Compound	Symmetry	Theory	Remark	Result	lab value
LiMg$_{4}$V$_{3}$O$_{12}$	I-42d, tetragonal	DFT-r2SCAN	-	density-of-states mass of conduction electrons 16 m_e; effective density of states in the conduction band at 300 K 1.5e+21 cm^-3; energy distance from the lowest conduction band to the next 0.00 eV; hole effective mass m$_{h}$* 14 m_e; density-of-states mass m$_{d}$* for holes 16 m_e; VB effective density of states at 300 K 1.6e+21 cm^-3	-
TaNb$_{4}$Au	P2/m, monoclinic	DFT-r2SCAN	-	real relative permittivity (n² − k²) at 633 nm -9.0; ε$_{2}$ at 633 nm 27	-
Y3Mg3AuZn2	P-62m	DFT-r2SCAN	-	N_4d(E$_{F}$) of Y in states/(eV·Y atom) 1.60; N_5d(E$_{F}$) of Au in states/(eV·Au atom) 0.049; N_3d(E$_{F}$) of Zn in states/(eV·Zn atom) 0.014	-
Ti4HgGaN2	P-6m2	DFT-r2SCAN	-	heat of formation -1.23 eV/atom	-
ScZr$_{2}$InN	P4/mmm, tetragonal	DFT-r2SCAN	-	stiffness matrix element C$_{11}$ 190 GPa; stiffness matrix element C$_{12}$ 156 GPa; stiffness matrix element C$_{13}$ 78.8 GPa; stiffness matrix element C$_{33}$ 221 GPa; stiffness matrix element C$_{44}$ 81.3 GPa; stiffness matrix element C$_{66}$ 10.0 GPa	-
BaBi$_{2}$O$_{6}$	P-31m, trigonal	r2SCAN shifted to the HSE06 gap	-	long-wavelength refractive index 2.00; high-frequency dielectric constant ε$_{∞}$ 3.98; real part of the complex refractive index at 589 nm 2.08; long-wavelength Δn 0.062; birefringence at a wavelength of 589 nm 0.072; reciprocal dispersive power 14	-
La$_{2}$PtSn$_{2}$	C2/m, monoclinic	DFT-r2SCAN	-	maximum ρλ over the transport axes 44.4 ×10⁻¹⁶ Ω m²	-
Hf3TaRh2	P4/mmm	DFT-r2SCAN	-	C$_{abs}$/V of a small sphere in water (400–700 nm) 19 μm²/μm³; C$_{abs}$/V of a small sphere in water (700–1350 nm) 3.6 μm²/μm³	-
brizziite (NaSbO$_{3}$)	-	DFT-r2SCAN	-	B/G ratio 2.03; longitudinal elastic wave velocity (v$_{l}$) 5.34 km s⁻¹; transverse acoustic velocity 2.91 km s⁻¹; mean sound velocity v$_{m}$ 3.25 km s⁻¹; T$_{Debye}$ 412 K; theoretical minimum κ$_{L}$ 1.1 W/m-K	-
LiNpMo$_{2}$O$_{8}$	C2, monoclinic	r2SCAN+U	-	mean Bader basin volume V$_{Bader}$ of Li 4.0 Å³; mean Bader basin volume V$_{Bader}$ of Np 17.6 Å³; mean Bader basin volume V$_{Bader}$ of Mo 9.7 Å³; mean Bader basin volume V$_{Bader}$ of O 14.7 Å³	-
CePuH$_{2}$Br$_{4}$	P-6m2, hexagonal	r2SCAN+rVV10	-	shortest Ce–H distance 2.30 Å; shortest Pu–H distance 2.30 Å; shortest Pu–Br distance 3.00 Å; shortest Ce–Br distance 3.02 Å	-
Sr$_{3}$RhTi$_{2}$O$_{9}$	P4/mmm, tetragonal	DFT-r2SCAN	-	mean atomic spin moment of rhodium including its induced spin density 1.11 μ_B	-
C$_{10}$H$_{12}$N$_{2}$	P2$_{1}$/c, monoclinic	r2SCAN+rVV10	-	shortest H–N distance 1.01 Å; shortest C–H distance 1.08 Å; shortest C–N distance 1.36 Å	-
Ba$_{6}$Sr$_{2}$Ag	P-6m2, hexagonal	DFT-r2SCAN	-	density of states at the Fermi level 0.76 per eV per atom	-
Sc$_{2}$O	P-3m1, trigonal	DFT-r2SCAN	metallic, and in good metals electrons carry most of the heat	electronic part of the thermal conductivity at 300 K derived from the electrical resistivity via the W–F law 13 W/m-K; B/G ratio 1.48; longitudinal elastic wave velocity (v$_{l}$) 7.46 km s⁻¹; transverse acoustic velocity 4.44 km s⁻¹; mean sound velocity v$_{m}$ 4.92 km s⁻¹; T$_{Debye}$ 588 K; theoretical minimum κ$_{L}$ 1.5 W/m-K	-
BaMn$_{2}$As$_{2}$	I4/mmm, tetragonal	DFT-r2SCAN	-	largest magnetic moment from the spin density integrated over an atomic sphere 3.94 μ_B	ordered moment 3.88 μB (tetragonal ThCr2Si2-type, for Mn, 10 K, neutron powder diffraction)